We ran r²SCAN on In2Al3AsP4 (R3m) and found that its elastic constant C13 is 41.15 GPa, its elastic constant C33 is 155.5 GPa, its elastic constant C44 is 36.36 GPa, its Poisson's ratio (Hill average) is 0.272, its Vickers hardness (empirical estimate) is 6.311 GPa and its longitudinal speed of sound in a polycrystal is 6.019 km/s. We ran r²SCAN on ZnInPS (R3m) and found that its elastic constant C13 is 40.05 GPa, its elastic constant C33 is 133.2 GPa, its elastic constant C44 is 28.33 GPa, its Poisson's ratio (Hill average) is 0.296, its longitudinal speed of sound in a polycrystal is 5.059 km/s and its transverse speed of sound in a polycrystal is 2.722 km/s. When yuanjiangite (SnAu) is calculated with PBEsol, the elastic constant C13 is 65.83 GPa, the elastic constant C33 is 168.7 GPa, the elastic constant C44 is 28.15 GPa, the Poisson's ratio (Hill average) is 0.381, the longitudinal speed of sound in a polycrystal is 3.233 km/s and the transverse speed of sound in a polycrystal is 1.417 km/s. When SnAu (P63/mmc) is measured, the Poisson's ratio is 0.3 (hexagonal, resonance). We ran r2SCAN+rVV10 on As₂SeTe₂ (R-3m) and found that its elastic constant C13 is 18.19 GPa, its elastic constant C33 is 36.15 GPa, its elastic constant C44 is 15.76 GPa and its Poisson's ratio (Hill average) is 0.232. When PdCu₂Ag (P4/mmm) is calculated with HSE12s, the elastic constant C13 is 112.1 GPa, the elastic constant C33 is 121.6 GPa, the elastic constant C44 is 72.64 GPa, the Poisson's ratio (Hill average) is 0.358, the longitudinal speed of sound in a polycrystal is 4.104 km/s and the transverse speed of sound in a polycrystal is 1.931 km/s. We ran PBEsol on Gd₂Zn₂In (P4/mbm) and found that its elastic constant C13 is 56.77 GPa, its elastic constant C33 is 92.33 GPa, its elastic constant C44 is 48.60 GPa, its largest spin moment on one atom is 7.168 μB, its Poisson's ratio (Hill average) is 0.273 and its longitudinal speed of sound in a polycrystal is 3.684 km/s. We ran HSE06 on MgFeRh4Al2 (P4/mmm) and found that its elastic constant C13 is 116.4 GPa, its elastic constant C33 is 335.6 GPa, its elastic constant C44 is 115.1 GPa, its largest spin moment on one atom is 3.704 μB, its Poisson's ratio (Hill average) is 0.254 and its longitudinal speed of sound in a polycrystal is 6.396 km/s. When YMnC (P4₂/mmc) is calculated with PBEsol (remark: not the ground state), the elastic constant C13 is 51.39 GPa, the elastic constant C33 is 141.7 GPa, the elastic constant C44 is 57.30 GPa, the largest spin moment on one atom is 2.031 μB, the Poisson's ratio (Hill average) is 0.241 and the longitudinal speed of sound in a polycrystal is 6.043 km/s. We ran r2SCAN+rVV10 on Mo₂Zr₂S₅Te₃ (P3m1) (lattice fixed to that of Mo₂W₂S₅Te₃) and found that its elastic constant C13 is 24.02 GPa, its elastic constant C33 is 82.80 GPa, its elastic constant C44 is 11.51 GPa, its largest spin moment on one atom is 0.355 μB and its Poisson's ratio (Hill average) is 0.338. When NbMoC₂ (P-6m2) is calculated with r²SCAN, the elastic constant C13 is 149.5 GPa, the elastic constant C33 is 798.0 GPa, the elastic constant C44 is 134.3 GPa, the Poisson's ratio (Hill average) is 0.279, the longitudinal speed of sound in a polycrystal is 8.143 km/s and the transverse speed of sound in a polycrystal is 4.510 km/s. We ran r²SCAN on Ba₂PH (P4/nmm) and found that its elastic constant C13 is 15.49 GPa, its elastic constant C33 is 97.91 GPa, its elastic constant C44 is 11.22 GPa and its Poisson's ratio (Hill average) is 0.346. We ran PBEsol on La2CdZnAs2O2 (P-4m2) and found that its elastic constant C13 is 44.89 GPa, its elastic constant C33 is 90.14 GPa, its elastic constant C44 is 27.53 GPa, its Poisson's ratio (Hill average) is 0.281, its longitudinal speed of sound in a polycrystal is 4.222 km/s and its transverse speed of sound in a polycrystal is 2.330 km/s. When Fe5Pb (P4/mmm) is calculated with r²SCAN, the elastic constant C13 is 89.30 GPa, the elastic constant C33 is 84.44 GPa, the elastic constant C44 is 34.68 GPa, the largest spin moment on one atom is 2.937 μB, the Poisson's ratio (Hill average) is 0.360 and the longitudinal speed of sound in a polycrystal is 3.799 km/s. We ran vdW-DF-cx on CaLaZn (I4mm) and found that its elastic constant C13 is 26.68 GPa, its elastic constant C33 is 57.30 GPa, its elastic constant C44 is 29.12 GPa, its Poisson's ratio (Hill average) is 0.225, its longitudinal speed of sound in a polycrystal is 3.805 km/s and its transverse speed of sound in a polycrystal is 2.266 km/s. We ran PBEsol on CsRhS₂ (R-3m) and found that its elastic constant C13 is 42.85 GPa, its elastic constant C33 is 99.14 GPa, its elastic constant C44 is 38.70 GPa, its Poisson's ratio (Hill average) is 0.268, its longitudinal speed of sound in a polycrystal is 4.660 km/s and its transverse speed of sound in a polycrystal is 2.625 km/s. We ran SOGGA on Ba2Lu2O5 (P4/mmm) and found that its elastic constant C13 is 62.62 GPa, its elastic constant C33 is 129.9 GPa, its elastic constant C44 is 39.41 GPa and its Poisson's ratio (Hill average) is 0.382.